{"formula": "V-Zn compound V5Zn", "sg": "No. 65", "xc": "r²SCAN+SOC", "average volume per atom [Å³/atom]": 13.3}
{"formula": "Ba2Ga2AlSi", "sg": "P-4m2", "xc": "MACE-MPA-0 (machine-learned potential)", "average volume per atom [Å³/atom]": 27.9}
{"formula": "Ta-W-Ti compound Ta2WTi3", "sg": "No. 38", "xc": "r2SCAN", "average volume per atom [Å³/atom]": 17.2}
{"formula": "Ag3SbO4", "sg": "No. 218", "case": "-1% uniaxial strain along [110]", "xc": "PET-OMat-S (machine-learned potential)", "average volume per atom [Å³/atom]": 16.0}
{"formula": "Pd-Ag-Ga compound PdAg2Ga", "sg": "No. 69", "xc": "PBEsol", "average volume per atom [Å³/atom]": 15.7}
{"formula": "SiCO4", "sg": "No. 1", "xc": "PBEsol", "average volume per atom [Å³/atom]": 11.9}
{"formula": "Ba2H2BrI", "sg": "No. 99", "xc": "HSE06", "average volume per atom [Å³/atom]": 27.8}
{"formula": "plumbic oxide (PbO2)", "sg": "No. 58", "xc": "LDA", "average volume per atom [Å³/atom]": 13.7, "experiment": "PbO2 (P42/mnm): volume 13.88 Å³/atom (diffraction)"}
{"formula": "CrB-type yttrium monosilicide", "sg": "No. 63", "case": "+1.6% uniaxial strain along [100]", "xc": "r2SCAN", "average volume per atom [Å³/atom]": 21.9}
{"formula": "copper hafnium phosphide Cu2HfP2", "sg": "No. 164", "xc": "r2SCAN", "average volume per atom [Å³/atom]": 15.2}
{"formula": "La2Se3", "sg": "Fddd", "xc": "HSE06", "average volume per atom [Å³/atom]": 35.2}
{"formula": "V-Cr compound VCr3", "sg": "No. 71", "xc": "BEEF-vdW", "average volume per atom [Å³/atom]": 11.9}
{"formula": "Zr-Fe-Co compound ZrFeCo4", "sg": "No. 216", "xc": "MACE-MPA-0 (machine-learned potential)", "average volume per atom [Å³/atom]": 13.0}
{"formula": "zirconium tin oxide ZrSn3O8", "sg": "No. 8", "xc": "PBEsol", "average volume per atom [Å³/atom]": 14.3}
{"formula": "sodium tin sulfide NaSnS2", "sg": "No. 166", "xc": "OFR2", "average volume per atom [Å³/atom]": 21.4}
{"formula": "Cs2HgClBr3", "sg": "Immm", "case": "+0.5% biaxial strain in the (100) plane", "xc": "PET-OMAD-S (machine-learned potential)", "average volume per atom [Å³/atom]": 37.5}
{"formula": "anhydrous magnesium chloride (MgCl2)", "sg": "No. 186", "xc": "HSE06+D3(BJ)", "average volume per atom [Å³/atom]": 21.4, "experiment": "MgCl2 (P-3m1): volume 22.68 Å³/atom (diffraction)"}
{"formula": "Ag2AlAsS4", "sg": "No. 1", "case": "+2.4% biaxial strain in the (001) plane", "xc": "HISS", "remark": "doubtful: the cells may differ in a second way, such as a distortion that only some of them made, so their differences needn't come from the stated change", "average volume per atom [Å³/atom]": 23.1}
{"formula": "In2Al2PAs3", "sg": "No. 156", "xc": "r2SCAN", "average volume per atom [Å³/atom]": 24.9}
{"formula": "Ba-Zn-Ni compound BaZn2Ni", "sg": "No. 166", "xc": "r²SCAN+rVV10+SOC", "average volume per atom [Å³/atom]": 22.1}
{"formula": "Zn-Zr-Rh compound ZnZrRh", "sg": "No. 129", "xc": "LDA", "average volume per atom [Å³/atom]": 15.6}
{"formula": "yttrium zinc silicide Y3Zn2Si", "sg": "No. 123", "xc": "PBEsol", "average volume per atom [Å³/atom]": 21.5}
{"formula": "Pd-Au compound Pd2Au", "sg": "No. 71", "xc": "r²SCAN+SOC", "average volume per atom [Å³/atom]": 15.7}
{"formula": "Ba-Cu compound Ba4Cu", "sg": "No. 221", "xc": "r2SCAN", "average volume per atom [Å³/atom]": 55.5}
{"formula": "iridium silicide Ir2Si", "sg": "No. 225", "xc": "vdW-DF3-opt1", "average volume per atom [Å³/atom]": 14.8}
{"formula": "Ca-La-Ir-Zn compound CaLaIrZn", "sg": "No. 38", "xc": "r²SCAN+SOC", "average volume per atom [Å³/atom]": 24.6}
{"formula": "AlBNAs", "sg": "Amm2", "xc": "PET-OMat-S+D3(BJ) (machine-learned potential)", "average volume per atom [Å³/atom]": 16.2}
{"formula": "zirconium titanium nitride ZrTi2N3", "sg": "No. 123", "xc": "PBEsol", "average volume per atom [Å³/atom]": 10.3}
{"formula": "lithium aluminum iodide (LiAlI4)", "sg": "No. 82", "case": "-0.5% biaxial strain in the (100) plane", "xc": "PET-MAD-S 1.6 (machine-learned potential)", "average volume per atom [Å³/atom]": 40.2}
{"formula": "lanthanum ruthenium copper carbide La2RuCuC", "sg": "No. 123", "xc": "PBEsol", "average volume per atom [Å³/atom]": 20.9}
{"formula": "Fe-Co-Ni-Pt compound Fe6Co4NiPt", "sg": "No. 12", "xc": "r2SCAN", "remark": "doubtful: it relaxed to a cell whose proportions differ from the given one's by over 8%", "average volume per atom [Å³/atom]": 11.9}
{"formula": "magnesium vanadium oxide Mg3VO4", "sg": "No. 13", "case": "-1.2% biaxial strain in the (100) plane", "xc": "PET-OMat-S (machine-learned potential)", "average volume per atom [Å³/atom]": 9.8}